{"formula": "PdIBr", "sg": "P4_12_12, #92", "xc": "DFT (r2SCAN)", "calculated E_g (direct) [eV]": 1.07}
{"formula": "Ba2TiNb2WO12", "sg": "P1, #1", "xc": "hybrid DFT (HSE06)", "calculated E_g (direct) [eV]": 4.44, "calculated E_gap with SO coupling [eV]": 3.83}
{"formula": "CoAsTe", "sg": "P2_1/c, #14", "xc": "hybrid DFT (HSE06)", "calculated E_g (direct) [eV]": 0.58}
{"formula": "Sc2WO6", "sg": "P321, #150", "xc": "r²SCANh", "calculated E_g (direct) [eV]": 4.49, "calculated E_gap with SO coupling [eV]": 4.31, "theoretical density [g/cc]": 5.87, "formation energy with respect to competing phases [meV atom⁻¹]": -9}
{"formula": "HfGeCl6", "sg": "R3, #146", "xc": "hybrid DFT (HSE06)", "calculated E_g (direct) [eV]": 4.48}
{"formula": "Ca2Hf5O12", "sg": "C2", "xc": "hybrid DFT (HSE06)", "calculated E_g (direct) [eV]": 5.05, "calculated E_gap with SO coupling [eV]": 5.06, "theoretical density [g/cc]": 7.82, "formation energy with respect to competing phases [meV atom⁻¹]": 107}
{"formula": "CsAgAuTaTe4", "sg": "Ama2, #40", "xc": "hybrid DFT (HSE06)", "calculated E_g (direct) [eV]": 1.88, "calculated E_gap with SO coupling [eV]": 1.76}
{"formula": "α-magnesium bismuthide", "xc": "hybrid DFT (HSE06)", "calculated E_g (direct) [eV]": 0.32}
{"formula": "Li2CuTaSe4", "sg": "P-42m, #111", "xc": "hybrid DFT (HSE06)", "calculated E_g (direct) [eV]": 3.23, "calculated E_gap with SO coupling [eV]": 2.84, "theoretical density [g/cc]": 4.21, "formation energy with respect to competing phases [meV atom⁻¹]": 0}
{"formula": "CdAu2SiTe4", "sg": "I-42m, #121", "xc": "HSE06+D3", "calculated E_g (direct) [eV]": 0.53, "calculated E_gap with SO coupling [eV]": 0.32, "theoretical density [g/cc]": 7.40, "formation energy with respect to competing phases [meV atom⁻¹]": 62}
{"formula": "Zn4Sn2SeS3Cl8", "sg": "Pm, #6", "xc": "hybrid DFT (HSE06)", "calculated E_g (direct) [eV]": 2.07, "calculated E_gap with SO coupling [eV]": 1.87}
{"formula": "MoO3", "sg": "Cmcm", "case": "no spin", "xc": "hybrid DFT (HSE06)", "calculated E_g (direct) [eV]": 3.10, "theoretical density [g/cc]": 4.20, "measured": "MoO3 (Pnma): density = 4.7 g/cm³ (298 K); MoO3 (orthorhombic alpha-MoO3, Pnma): smallest direct gap = 3.2 eV (nanostructure, diffuse reflectance spectroscopy)"}
{"formula": "(NF3)(CF4)", "sg": "Cm, #8", "xc": "HSE06+D3", "calculated E_g (direct) [eV]": 9.41, "theoretical density [g/cc]": 1.83, "formation energy with respect to competing phases [meV atom⁻¹]": 1}
{"formula": "CaHBr (calcium hydride bromide)", "sg": "P4/nmm, #129", "xc": "hybrid DFT (HSE06)", "calculated E_g (direct) [eV]": 5.20, "calculated E_gap with SO coupling [eV]": 5.15}
{"formula": "NaNbO2", "sg": "P-6m2, #187", "xc": "hybrid DFT (HSE06)", "calculated E_g (direct) [eV]": 2.40, "calculated E_gap with SO coupling [eV]": 2.12}
{"formula": "CuBe3AlO5", "sg": "R3m", "xc": "hybrid DFT (HSE06)", "calculated E_g (direct) [eV]": 3.92}
{"formula": "Zn(OH)2·H2O", "sg": "R3, #146", "xc": "hybrid DFT (HSE06)", "calculated E_g (direct) [eV]": 5.49}
{"formula": "rock-salt lutetium mononitride", "xc": "hybrid DFT (HSE06)", "calculated E_g (direct) [eV]": 1.58, "measured": "smallest direct gap = 1.55 eV (optical absorption edge)"}
{"formula": "ScSbS3", "sg": "P2_1/m, #11", "xc": "hybrid DFT (HSE06)", "calculated E_g (direct) [eV]": 1.71}
{"formula": "Li3Al4AsS6", "sg": "R3", "xc": "DFT (r2SCAN)", "calculated E_g (direct) [eV]": 3.81}
{"formula": "CdSiAs2 (cadmium silicon arsenide)", "sg": "Pmc2_1, #26", "xc": "HSEsol", "calculated E_g (direct) [eV]": 0.45, "theoretical density [g/cc]": 5.15, "measured": "CdSiAs2 (chalcopyrite, I-42d): band gap = 1.51 eV, density = 5.12 g/cm³ (X-ray density, X-ray diffraction)"}
{"formula": "Fe2CoAs2P4", "sg": "P-1, #2", "xc": "hybrid DFT (HSE06)", "calculated E_g (direct) [eV]": 1.59}
{"formula": "MgZn3S4", "sg": "I-42m, #121", "xc": "hybrid DFT (HSE06)", "calculated E_g (direct) [eV]": 3.67, "measured": "Zn0.75Mg0.25S (alloy, P63mc): band gap = 3.95 eV (film, 300 K, optical transmission)"}
{"formula": "AgAu2NbTe4", "sg": "P-42m, #111", "xc": "hybrid DFT (HSE06)", "calculated E_g (direct) [eV]": 1.76}